We ran PET-MAD-S 1.6 (machine-learned potential) on CdSn3S4 (R-3m) (+1.5% uniaxial strain along [0001]) and found that its atomic volume is 23.6 Å^3/atom. We ran revPBE on Ca2AgSn (#38) (-1.2% biaxial strain in the (100) plane) and found that its atomic volume is 28.9 Å^3/atom. We ran PET-OMAD-S+D3(BJ) (machine-learned potential) on SrHfSb2Te2 (#99) (-2.25% biaxial strain in the (100) plane) and found that its atomic volume is 25.6 Å^3/atom. We ran CHGNet 0.3.0 (machine-learned potential) on Pb2BiTaO6 (#123) (at 3 GPa) and found that its atomic volume is 15.2 Å^3/atom. We ran PET-OMat-S (machine-learned potential) on PbSb2O6-type SrSb2O6 and found that its atomic volume is 15.1 Å^3/atom. In experiments on it, the volume is 14.35 Å³/atom (294 K, diffraction). When ordered Sn0.25Si0.75 (#160) (-1.5% uniaxial strain along [0001]) is calculated with DFT-PBEsol, the atomic volume is 23.1 Å^3/atom. We ran DFT-PBEsol on RuNiCu2 (P4/mmm) and found that its atomic volume is 11.8 Å^3/atom. When Mg4Zn3O7 (#166) (+1.2% biaxial strain in the (0001) plane) is calculated with DFT-PBE, the atomic volume is 10.0 Å^3/atom. We ran DFT-r2SCAN on Li4Cd2SnGeS8 (#6) (at 1 GPa) and found that its atomic volume is 21.6 Å^3/atom. We ran PW91 on Pd3AuSn2 (#164) (+1% uniaxial strain along [1-100]) and found that its atomic volume is 18.1 Å^3/atom. We ran PBEsol+D3(BJ) on 3C-SiC (#216) (+1.2% uniaxial strain along [110]) and found that its atomic volume is 10.4 Å^3/atom. In the lab, unstrained SiC (F-43m) shows a volume of 10.35 Å³/atom (diffraction). When Ti3TaNb4Ru8 (P4mm) (+1% biaxial strain in the (100) plane) is calculated with DFT-PBE, the atomic volume is 15.6 Å^3/atom. We ran PET-MAD-S 1.6 (machine-learned potential) on ordered Cd0.5Zn0.5S (#156) (+2% biaxial strain in the (0001) plane) and found that its atomic volume is 22.9 Å^3/atom. We ran PBE+SOC on NbN (Fm-3m) and found that its atomic volume is 10.8 Å^3/atom. As measured, it has a volume of 10.47 Å³/atom (diffraction). We ran DFT-r2SCAN on MgCu2-type ZrV2 and found that its atomic volume is 16.4 Å^3/atom. As measured, ZrV2 (Fd-3m) has a volume of 17.23 Å³/atom (diffraction). We ran DFT-PBE on La3Ti2N3O4 (#119) and found that its atomic volume is 13.5 Å^3/atom. We ran SCAN on ordered Sn0.5Ge0.5 (#186) (+2.4% biaxial strain in the (11-20) plane) and found that its atomic volume is 29.8 Å^3/atom. We ran PBE+D3(BJ) on ZrSn3S4Se4 (#156) and found that its atomic volume is 23.8 Å^3/atom. We ran PET-OMat-S (machine-learned potential) on Zr2PtNiSi4 (Pm) (+1% biaxial strain in the (001) plane) and found that its atomic volume is 15.4 Å^3/atom. We ran PET-OMat-S (machine-learned potential) on ordered Hf0.25Zr0.75O2 (#38) (+3% biaxial strain in the (010) plane) and found that its atomic volume is 11.9 Å^3/atom. When SiHfO4 (Cmmm) is calculated with DFT-PBEsol, the atomic volume is 10.1 Å^3/atom. Measurements on SiHfO4 (I41/amd) find a volume of 10.73 Å³/atom (diffraction). We ran DFT-PBEsol on Pb2SnTiS6 (#38) (at 1 GPa) and found that its atomic volume is 25.8 Å^3/atom. We ran DFT-PBEsol on Mn3PtN (#115) (-3.6% biaxial strain in the (001) plane) and found that its atomic volume is 10.8 Å^3/atom. Experimentally, unstrained Mn3PtN (Pm-3m) has a volume of 12.53 Å³/atom (diffraction). When Sc2Fe17C3 (#166) (+2.4% uniaxial strain along [0001]) is calculated with SevenNet-l3i5 (machine-learned potential), the atomic volume is 11.8 Å^3/atom. When IrO2 (#136) is calculated with SevenNet-l3i5 (machine-learned potential), the atomic volume is 11.0 Å^3/atom. Experimentally, it has a volume of 10.68 Å³/atom (diffraction). When SbFeNi2O6 (#146) (-2% biaxial strain in the (0001) plane) is calculated with DFT-PBE, the atomic volume is 10.2 Å^3/atom. We ran PET-MAD-S 1.6+D3(BJ) (machine-learned potential) on HfO2 (#137) and found that its atomic volume is 11.0 Å^3/atom. As measured, HfO2 (P21/c) has a volume of 11.53 Å³/atom (diffraction). We ran MACE-MPA-0 (machine-learned potential) on Pb2HfTiO6 (#160) and found that its atomic volume is 13.7 Å^3/atom. We ran DFT (LDA) on WGeSi (#63) (+1.6% uniaxial strain along [100]) and found that its atomic volume is 14.1 Å^3/atom. We ran PBEsol+U on VAlO3 (#155) (remark: doubtful: the cell isn't fully relaxed) and found that its atomic volume is 9.5 Å^3/atom. When layered LiMoO2 (#166) is calculated with PET-OMAD-S (machine-learned potential), the atomic volume is 8.8 Å^3/atom. We ran MACE-MPA-0 (machine-learned potential) on HfNbTi2O8 (Pmmm) (at 8 GPa) and found that its atomic volume is 11.2 Å^3/atom.